1. cubic BaZrO3 [Pm-3m]: optB88-vdW mean atomic volume 15.0 Å³ per atom; vs expt.: volume 14.73 Å³/atom (diffraction)
2. CsCl-type PdAl: PBE mean atomic volume 14.6 Å³ per atom
3. fersmite (CaNb2O6): PET-MAD (a learned potential that was trained on r2SCAN), at its own relaxed structure and not DFT's mean atomic volume 12.5 Å³ per atom; vs expt.: volume 12.41 Å³/atom (diffraction)
4. chalcopyrite CuInS2 [I-42d]: r2SCAN+D4 mean atomic volume 21.0 Å³ per atom; vs expt.: volume 21.22 Å³/atom (diffraction)
5. paramelaconite (Cu4O3): rev-vdW-DF2 mean atomic volume 12.1 Å³ per atom; vs expt.: volume 12.09 Å³/atom (diffraction)
6. rock-salt YbSe [Fm-3m]: r2SCAN mean atomic volume 24.8 Å³ per atom; vs expt.: volume 22.67 Å³/atom (diffraction)
7. AlB2-type ScB2 [P6/mmm]: rev-vdW-DF2 mean atomic volume 9.9 Å³ per atom; vs expt.: volume 10.08 Å³/atom (diffraction)
8. chalcopyrite CdSiAs2: revTPSS mean atomic volume 23.8 Å³ per atom
9. pyrite-type RuSe2: HSE06 mean atomic volume 17.4 Å³ per atom; vs expt.: volume 17.41 Å³/atom (diffraction)
10. linnaeite (Co3S4): PET-OMATPES (a learned potential that was trained on r2SCAN), at its own relaxed structure and not DFT's mean atomic volume 14.0 Å³ per atom; vs expt.: volume 14.91 Å³/atom (diffraction)
11. rock-salt RbI: revPBE mean atomic volume 57.3 Å³ per atom; vs expt.: volume 49.21 Å³/atom (diffraction)
12. rock-salt PbTe: revPBE+D3 mean atomic volume 33.4 Å³ per atom; vs expt.: volume 33.90 Å³/atom (diffraction)
13. Ga4SnS7 [Pc]: r2SCAN0 mean atomic volume 23.3 Å³ per atom; vs expt.: volume 22.91 Å³/atom (293 K, diffraction)
14. Ta2NiS5 [Cmcm]: revPBE+D3 mean atomic volume 18.2 Å³ per atom
15. Rh2VSn [I4/mmm]: r2SCANh mean atomic volume 15.2 Å³ per atom; vs expt.: volume 15.04 Å³/atom (diffraction)
16. Er3Al5O12 [Ia-3d]: RPBE mean atomic volume 11.2 Å³ per atom; vs expt.: volume 10.72 Å³/atom (102 K, diffraction)
17. bixbyite In2O3 [Ia-3]: HSE06+D3 mean atomic volume 12.8 Å³ per atom; vs expt.: volume 12.94 Å³/atom (diffraction)
18. La3Si2 [P4/mbm]: AM05 mean atomic volume 26.8 Å³ per atom
19. α-GaF3: PBE mean atomic volume 12.6 Å³ per atom; vs expt.: volume 11.77 Å³/atom (293 K, diffraction)
20. sulvanite (Cu3VS4): HSE06+D3 mean atomic volume 18.8 Å³ per atom; vs expt.: volume 19.59 Å³/atom (diffraction)
21. rock-salt HfC [Fm-3m]: PBE+D3 mean atomic volume 12.3 Å³ per atom
22. K4Nb2S11 [Pca2_1]: HSE06 mean atomic volume 27.2 Å³ per atom; vs expt.: volume 25.87 Å³/atom (293 K, diffraction)
23. LiMgVO4 [Cmcm]: r2SCAN+D3 mean atomic volume 10.6 Å³ per atom; vs expt.: volume 10.80 Å³/atom (293 K, diffraction)
24. colquiriite LiCaAlF6: PBE mean atomic volume 12.1 Å³ per atom; vs expt.: volume 11.57 Å³/atom (diffraction)
25. CsYTe3O8 [R-3]: PBEsol mean atomic volume 17.1 Å³ per atom; vs expt.: volume 17.48 Å³/atom (298 K, diffraction)
26. Magnéli phase W18O49: r2SCAN+rVV10 mean atomic volume 13.1 Å³ per atom; vs expt.: volume 13.13 Å³/atom (diffraction)
27. sulvanite Cu3NbS4 [P-43m]: B3LYP mean atomic volume 22.9 Å³ per atom; vs expt.: volume 20.80 Å³/atom (294 K, diffraction)
28. YCrO4 [I4_1/amd]: PBEsol mean atomic volume 13.0 Å³ per atom; vs expt.: volume 13.17 Å³/atom (diffraction)
29. ScAlO3 perovskite: rev-vdW-DF2 mean atomic volume 9.4 Å³ per atom; vs expt.: volume 9.30 Å³/atom (283 K, diffraction)
30. BaIn2O4 [P2_1/c]: vdW-DF-cx mean atomic volume 14.8 Å³ per atom; vs expt.: volume 14.68 Å³/atom (diffraction)
31. NdN [Fm-3m]: PBEsol mean atomic volume 16.7 Å³ per atom; vs expt.: volume 16.90 Å³/atom (diffraction)
32. rock-salt CaS: BLYP mean atomic volume 24.2 Å³ per atom; vs expt.: volume 23.03 Å³/atom (diffraction)